compound; space group; functional; remark; cell volume per atom [Å³ per atom]; lab value
MoSn2; P6222, no. 180; SevenNet-l3i5 (machine-learned potential); doubtful: it relaxed to a cell whose proportions differ from the given one's by over 8%; 20.1; -
rhombohedral Bi; R-3m; r2SCAN meta-GGA; -; 36.7; volume = 35.38 Å³/atom (diffraction)